First-principles data

When HfO2 (monoclinic, P21/c) is measured, the smallest direct gap is 5.61 eV (powder, 300 K, diffuse reflectance). At the HSE06 level, hafnium oxide (HfO₂) [I4/mmm] shows a computed min. direct gap of 6.35 eV.

According to r²SCAN, lithium indium oxide (LiInO₂) [P4₁2₁2] has an average volume per atom of 13.4 Å³/atom.

According to r²SCAN, Ta₂W₂GeC₃ [P6₃/mmc] (no spin) has an average volume per atom of 12.2 Å³/atom.

At the PBE level, sodium neodymium telluride (NaNdTe₂) [Fd-3m] shows an average volume per atom of 33.8 Å³/atom.

According to r²SCAN, scandium iridium boride (ScIr₃B₂) [P-62m] has an enthalpy of formation of -0.69 eV per atom.

According to HSE06, TlSmS2 [R-3m] (remark: 4f levels left out) has a computed min. direct gap of 3.04 eV.

At the r2SCAN+rVV10 level, Li2ZnIn2S5 [P-1] shows a net magnetic moment μ of 0.00 μB per atom.

According to r²SCAN, MgMnSn intermetallic [P4/nmm] has a net magnetic moment μ of 0.00 μB per atom.